First-principles data

* ordered Sc₃ZnAl₁.₅In₀.₅ (space group No. 107): r²SCAN mean density of states in a window of roughly ±0.4 eV centred on E_F 0.545 states/eV per atom, max. Γ phonon freq. (computed cell) 322.5 cm-1, enthalpy of mixing ΔH_mix from the P4/mmm end members Sc₃ZnAl₂ and Sc₃ZnIn₂ 7.848 meV atom⁻¹
* SrTaIr (space group No. 129): PET-OMAD-S (machine-learned potential) formation energy -0.33 eV atom⁻¹
* TaW (space group Cmm2): WC mean density of states in a window of roughly ±0.2 eV centred on E_F 0.738 states/eV per atom
* Mg₂AlNO₂ (space group No. 36): SevenNet-l3i5 (machine-learned potential) volume 11.8 Å³ per atom
* BaCdS₂O₈ (space group No. 148): GGA-PBEsol C33 64.84 GPa, C44 33.85 GPa, ν_VRH 0.289, v_L (polycrystal) 4.481 km s⁻¹, polycrystalline transverse sound velocity 2.441 km s⁻¹, Θ_D (elastic) 341.4 K
* Sr₂AlBiO₆ (space group No. 87): DFT-LDA computed minimum direct band gap 0.962 eV
* rhombohedral KNbO3 (space group R3m): mBEEF volume 13.4 Å³ per atom; vs experimental value: KNbO3 (P4mm): volume 12.98 Å³/atom (diffraction)
* BeZn₃Cd₂S₄Se₂ (space group No. 1): GGA-PBEsol volume 20.8 Å³ per atom